Q: What does EV93 give for lithium peroxide (P-6m2) ([0001], [11-20] shear strain component = +1.5%)?
A: The calculated VBM–CBM gap is 2.35 eV.
Measurements on unstrained LiO (P63/mmc) find an optical gap of 3.0 eV (powder, 295 K, UV/Vis diffuse reflectance).

Q: What does LDA give for ZrSc2N2 (R-3m)?
A: The density of states within about 0.2 eV of the Fermi energy is 0.473 states/eV per atom.

Task: estimate the r2SCAN+D3(BJ)-ATM result for K2AuCuSe2 (C2/m).
Answer: atomic volume 30.2 Å^3/atom

Q: What does rVV10 give for AgPdSc2 (P4/mmm)?
A: The density of states within about 0.2 eV of the Fermi energy is 0.914 states/eV per atom and the average Fermi velocity is 4.253 10⁵ m/s.